beta-HfB2O5 by r2SCAN+D4 → c33 469 GPa, c44 161 GPa, c66 137 GPa
smithsonite (ZnCO3) by r2SCANh → compression modulus 139 GPa [expt.: bulk modulus = 124 GPa (compression equation of state)]